Calculated properties

According to r²SCAN, the (100) surface of FeIrB [Fdd2] (8.4 Å film) has a calculated band gap of 0.00 eV.

According to HSE06, a (010)-oriented ordered Cs0.2Rb0.8F surface [C2/m, no. 12] (8.0 Å film) has a calculated band gap of 5.99 eV.

According to PBEsol, TiO2 (titanium dioxide) [C2/c, no. 15] has a volume of 18.8 Å³ per atom. When TiO2 (P42/mnm) is measured, the volume is 10.41 Å³/atom (diffraction).

At the r²SCAN level, a (001)-oriented YAgSSe surface [P21, no. 4] (13.0 Å film) shows an electron affinity of 4.31 eV.

At the HSE12 level, Yb3Ag2HgGe3 [Amm2] shows a calculated band gap of 0.00 eV.

At the HSE06 level, Cl_I in NaH4O2I [P-1, no. 2] (1 in 6) shows a substitution energy of -0.64 eV.

According to vdW-DF-C09, W2Mo2S2Te5Se [Cm] has an electron effective mass of 0.63 electron masses.

At the HSE06 level, the (100) surface of VPd2NiGe2 [P21/m] (12.4 Å film) shows a density of states within about 0.2 eV of the Fermi level of 0.423 states/eV per atom.

At the r²SCAN level, Se_Te (4-fold site) in Cs2Te3 [Immm, no. 71] (1 in 21) shows a substitution energy of 0.34 eV.

According to SOGGA, a (110)-oriented SrSbS2I surface [P21/m, no. 11] (12.6 Å film) has an ionization energy of 5.84 eV.

At the HSE06 level, V_Zn^0 in BaCaZnTe3 [Cmcm, no. 63] (36-atom cell) (remark: doubtful) shows a net spin moment of the cell of 2 μB.

According to DD-r²SCANH, Mo_Sc in wolframite-type scandium niobate [P2/c, no. 13] (1 in 4) has a calculated widest gap near the Fermi level of 3.038 eV, a calculated gap between filled and empty levels of 3.038 eV, a net spin moment of the cell of 3 μB and a largest spin moment on one atom of 1.938 μB. Experimentally, undoped ScNbO4 (monoclinic wolframite-type, P2/c) has a band gap of 4.8 eV (powder, UV-vis diffuse reflectance).

According to vdW-DF2, S substituting for O (6-fold site) in orthorhombic La2CoO4 [Cmce] (1 in 16) (remark: doubtful) has a density of states within about 0.4 eV of the Fermi level of 0.340 states/eV per atom, a spin polarisation near the Fermi level of -57.32 % and a net spin moment of the cell of 7 μB.

At the PET-MAD-S 1.6 (machine-learned potential) level, Mg4AuZn3 [R-3m, no. 166] (remark: without LO-TO splitting) shows a highest zone-center phonon of 247 cm⁻¹.

According to r²SCAN, Sb_Te (site 1 of 3) in Mg2Cd2SeTe3 [R3m, no. 160] (1 in 12) has a lattice constant a of 4.495 Å, a lattice constant c of 44.65 Å, a mean distance from the doped site to its 4 nearest neighbours of 2.784 Å and a change in volume per atom of -0.128 %.

According to PBEsol, V_Ta^0 (next to 5 Al, 7 Cu, 3 Ta and 1 W) in Ta3WCu4Al4 [Cm, no. 8] (36-atom cell) has a density of states within about 0.4 eV of the Fermi level of 0.479 states/eV per atom.

At the HSE06 level, Si_In in Ge2BiInTe5 [P3m1, no. 156] (1 in 4) (remark: doubtful: it includes the strain energy of another functional's geometry) shows a substitution energy of 0.84 eV.

According to PBEsol, Ge_Al (site 2 of 2) in D022 niobium trialuminide [I4/mmm, no. 139] (1 in 27) has a density of states within about 0.4 eV of the Fermi level of 0.186 states/eV per atom.

At the LDA level, Ru2Ni3Al2Si3 [Amm2, no. 38] (remark: doubtful: it includes the strain energy of another functional's geometry) shows a formation energy of -0.61 eV per atom.

According to HSE06, a (010)-oriented AgTl2CrCl6 surface [C2/m, no. 12] (6.9 Å film) has a largest spin moment on one atom of 2.832 μB.

According to LDA, TaTe2 [P-6m2] has a density of states within about 0.4 eV of the Fermi level of 0.745 states/eV per atom.

At the PBEsol level, a neutral Li-on-Ru antisite in LiSr2RuO6 [Fm-3m] (40-atom cell, from the pure elements) shows a formation energy of 7.51 eV.

According to r²SCAN, a neutral Al interstitial in Zr3AlO [Cmcm] (30-atom cell) has a largest shift of a host atom of 0.749 Å.

At the MS-PBEl level, a (11-20)-oriented LaYS2 surface [R-3m, no. 166] (3.9 Å film) shows a work function of 2.21 eV.

At the PBEsol level, ScAgZnAl [F-43m, no. 216] shows a formation energy of -0.36 eV per atom.

At the PBEsol level, a (010)-oriented MgCdZnTe3 surface [Imm2, no. 44] (8.9 Å film) shows an ionization energy of 5.44 eV.

According to LDA, V_Y^0 (9-fold site) in Y2I3 [C2/m, no. 12] (30-atom cell, I-rich) (remark: doubtful: it includes the strain energy of another functional's geometry) has a formation energy of -1.39 eV.

At the HSE06 level, Cd_Ca in alpha-calcium fluoride (1 in 16) shows a lattice constant a of 5.465 Å, a mean distance from the doped site to its 8 nearest neighbours of 2.359 Å and a change in volume per atom of -0.157 %.

According to optB88-vdW, Al_In (12-fold site) in Sc3Rh2In4 [P-6, no. 174] (1 in 12) has a density of states within about 0.4 eV of the Fermi level of 0.564 states/eV per atom.

According to PBEsol+SOC, Ti2PdCu2Zn2 [R-3m, no. 166] has a density of states within about 0.2 eV of the Fermi level of 0.476 states/eV per atom, a largest spin moment on one atom of 0.437 μB and a largest orbital moment on one atom, in size of 0.001 μB.

At the HSE06 level, a (100)-oriented RbO2F2 surface [C2/m, no. 12] (6.7 Å film) (remark: doubtful: it includes the strain energy of another functional's geometry) shows a surface energy of 0.00 J/m².

According to r²SCAN+rVV10, the (010) face of FeNb2O6 (iron(II) niobate) [C2/m, no. 12] (5.6 Å film) has an ionization energy of 3.65 eV.